Cu, under 3 GPa pressure | GFN1-xTB (tight binding) | volume 13 Å³ per atom [measured: Cu (Fm-3m) at ambient pressure: volume 11.81 Å³/atom (diffraction)]
Ru3Co6Cu5 [P3m1] | SevenNet-0 (machine-learned potential) | volume 12 Å³ per atom
cubic LaAlO₃ | BLYP+D4 | volume 11 Å³ per atom [measured: volume 11.11 Å³/atom (diffraction)]
monoclinic Ge₂Sb₂S₅ [Cm] | GGA-PBEsol | volume 22 Å³ per atom
trigonal PtTa₄C₄Sn [P3m1], under 3 GPa pressure | LAK | volume 16 Å³ per atom
orthorhombic calcium zirconium titanium oxide Ca₂ZrTiO₆ [Amm2] | SevenNet-l3i5 (machine-learned potential) (remark: doubtful: it relaxed to a cell whose proportions differ from the given one's by over 8%) | volume 14 Å³ per atom
2H-ScCuO2 [P63/mmc], +1.2% biaxial strain in the (10-10) plane | rigid-ion Morse (force field) | volume 13 Å³ per atom [measured: unstrained ScCuO2 (P63/mmc): volume 12.79 Å³/atom (250 K, diffraction)]
hexagonal ordered Sn₀.₅Ge₀.₅ [P6₃mc], under 1 GPa pressure | GFN1-xTB (tight binding) | volume 28 Å³ per atom
beta-tridymite SiO₂ | SevenNet-l3i5 (machine-learned potential) | volume 17 Å³ per atom [measured: volume 15.23 Å³/atom (diffraction)]
hexagonal Fe₂Se₃O₉ [P6₃/m], uniaxial strain ε = -1.5% along [0001] | CHGNet 0.3.0 (machine-learned potential) (remark: not the ground state) | volume 15 Å³ per atom [measured: unstrained Fe2Se3O9 (P63/m): volume 14.04 Å³/atom (293 K, diffraction)]
Sn3As2 [Pn-3m] | MACE-MPA-0 (machine-learned potential) | volume 31 Å³ per atom
orthorhombic yttrium scandium nitride YSc₂N₃ [Immm], uniaxial strain ε = -0.5% along [100] | SevenNet-l3i5 (machine-learned potential) | volume 13 Å³ per atom
TaWS3Se [P3m1] | r²SCAN+D3(BJ) | volume 19 Å³ per atom
WNbS4 [P-6m2] | rev-vdW-DF2 | volume 19 Å³ per atom
L11 NiCu, uniaxial strain ε = -1.6% along [11̄00] | DFT-LDA | volume 10 Å³ per atom
Cu3Au-type Cu₃Pt | GGA-PBEsol | volume 12 Å³ per atom
rhombohedral ordered In₀.₅Al₀.₅N [R3m] | rev-vdW-DF2 | volume 13 Å³ per atom
HfZrSi2O8 [I-4m2], at 3 GPa | MACE-MPA-0 (machine-learned potential) | volume 11 Å³ per atom
rhombohedral yttrium indium aluminum oxide YInAl₂O₆ [R32] | SevenNet-0 (machine-learned potential) | volume 10 Å³ per atom
tetragonal hafnium cobalt palladium silicide HfCoPdSi₂ [I4̄m2] | GGA-PBEsol | volume 14 Å³ per atom
CuInO2 [P4mm] | DFT-LDA | volume 12 Å³ per atom [measured: CuInO2 (R-3m): volume 13.60 Å³/atom (diffraction)]
tetragonal MnCoAl₂ intermetallic [P4/mmm] | DFT-LDA | volume 11 Å³ per atom
O3-NaRhO₂, biaxially strained by +0.75% in the (0001) plane | PET-OMat-S (machine-learned potential) | volume 11 Å³ per atom [measured: unstrained NaRhO2 (R-3m): volume 10.75 Å³/atom (diffraction)]
monoclinic GeSi₃C [Cm], biaxially strained by +2% in the (001) plane | GGA-PBEsol | volume 17 Å³ per atom